Relaxed structures from a DFT study of interstitial Ta in Ga2O3 (R-3c)

They can include metastable forms and reference structures, such as a clean host or a free molecule. Learned potentials proposed many of the starting structures, and made any amorphous part.

A periodic cell (Ga32O48Ta, charge +1), relaxed in DD-RSH-CAM with forces of up to 0.19 eV/Å left:
81
Lattice="-4.9855 -8.6352 0 -9.971 0 0 -4.9855 -2.8784 -8.9624" pbc="T T T"
Ga -9.971 -8.654 -8.692
Ga -12.474 -4.307 -8.694
Ga -7.463 -4.317 -8.695
Ga -14.952 -8.626 -8.252
O -8.983 -10.089 -7.873
O -9.179 -7.065 -7.927
O -11.504 -5.787 -7.926
O -14.208 -4.446 -7.867
O -9.229 -4.413 -7.927
O -6.714 -2.742 -7.878
O -13.934 -10.078 -7.803
O -16.713 -8.798 -7.798
O -11.657 -8.734 -7.771
O -14.214 -7.02 -7.784
O -6.545 -5.737 -7.779
O -11.699 -2.8 -7.779
Ga -4.984 -2.88 -7.055
Ga -12.47 -7.171 -7.02
Ga -7.495 -7.224 -7.028
Ga -9.933 -2.877 -7.026
Ga -9.974 -5.755 -6.796
Ga -17.448 -10.121 -6.441
Ga -12.425 -10.051 -6.442
Ga -14.987 -5.737 -6.43
O -8.197 -8.532 -5.678
O -13.244 -5.905 -5.656
O -8.445 -2.829 -5.677
O -15.697 -10.209 -5.608
O -10.715 -10.237 -5.625
O -13.228 -8.492 -5.609
O -15.957 -7.195 -5.598
O -10.845 -7.167 -5.568
O -8.329 -5.81 -5.564
O -10.718 -4.292 -5.569
O -5.731 -4.176 -5.615
O -13.458 -2.886 -5.615
Ga -9.899 -8.748 -4.838
Ga -14.966 -8.628 -4.763
Ga -12.566 -4.331 -4.812
Ga -7.434 -4.201 -4.817
Ga -12.58 -7.279 -4.191
Ga -7.367 -7.24 -4.179
Ta -9.981 -5.771 -4.197
Ga -4.984 -2.89 -4.196
Ga -9.993 -2.73 -4.187
O -9.134 -7.518 -3.533
O -11.894 -5.648 -3.482
O -8.92 -4.123 -3.532
O -6.476 -8.682 -3.368
O -11.488 -8.628 -3.376
O -14.263 -7.323 -3.366
O -6.746 -5.622 -3.368
O -4.037 -4.311 -3.371
O -11.702 -3.025 -3.376
O -6.692 -2.981 -3.369
O -4.229 -1.361 -3.368
O -9.196 -1.243 -3.364
Ga -5 -5.753 -2.542
Ga -2.494 -1.455 -2.546
Ga -7.476 -1.432 -2.545
Ga -9.979 -8.67 -1.983
Ga -12.479 -4.319 -1.969
Ga -7.456 -4.303 -1.98
Ga -14.958 -8.637 -1.925
Ga -9.943 -5.756 -1.842
O -8.237 -8.748 -1.162
O -5.727 -4.465 -1.164
O -8.257 -2.763 -1.157
O -3.238 -2.74 -1.162
O -5.987 -1.449 -1.16
O -13.218 -8.774 -1.118
O -5.74 -7.066 -1.123
O -13.428 -5.772 -1.143
O -10.956 -1.441 -1.12
O -10.712 -7.214 -0.959
O -8.33 -5.665 -0.926
O -10.847 -4.396 -0.939
Ga -4.981 -2.883 -0.499
Ga -12.486 -7.213 -0.287
Ga -7.451 -7.223 -0.289
Ga -9.968 -2.846 -0.282
